Computed values

## CuSi₂ in No. 140
PBE results
density of states within about 0.2 eV of the Fermi level: 0.403 states/eV per atom

## GeS, sheet, on the lattice of GeSe
PBE+SOC results
electron affinity: 3.53 eV

## AuAg₂ in No. 225
MACE-MPA-0 (machine-learned potential) results
volume: 22.2 Å³ per atom

## Be12Co in I4/mmm
r2SCAN results
density of states within about 0.4 eV of the Fermi level: 0.154 states/eV per atom

## Na₆AsPO₈ in No. 195
PBEsol results
density: 2.863 g/cm³
mean distance to the nearest neighbour: 1.889 Å
lattice constant a: 5.997 Å
mean distance from the Na site to its 4 nearest neighbours: 2.327 Å

## willemite-II Si₃N₄, at 10 GPa
GFN1-xTB (tight binding) results
volume: 10.0 Å³ per atom
measured: Si3N4 (P63/m) at ambient pressure: volume = 10.40 Å³/atom (295 K, diffraction)

## ZnSiN₂ in No. 160
PET-OMAD-S+D3(BJ) (machine-learned potential) results
remark: without LO-TO splitting
highest zone-center phonon frequency: 1028 cm⁻¹

## Mg₅ZnTe₆ in No. 157, on the lattice of ZnCd5Te6
PBE results
computed smallest direct gap: 2.128 eV

## HfSnO₄ in No. 164, at 2 GPa
PBE results
mean electron effective mass: 0.48 electron masses

## InGaP2 in P3m1, -1.5% biaxial strain in the (0001) plane
GFN1-xTB (tight binding) results
remark: without LO-TO splitting
highest zone-center phonon frequency: 377 cm⁻¹
measured: unstrained InGaP2 (alloy, F-43m): highest zone-centre phonon = 372 cm⁻¹ (infrared transmission)

## KSrCO₃F in No. 187, +1% biaxial strain in the (0001) plane
HSE06@PBE results
computed smallest direct gap: 5.803 eV
measured: unstrained KSrCO3F (P-6m2): optical gap = 6.36 eV (single crystal, UV transmission cut-off wavelength)

## cubic InN
HSE06 results
computed band gap: 0.36 eV
measured: band gap = 0.61 eV (zincblende, direct)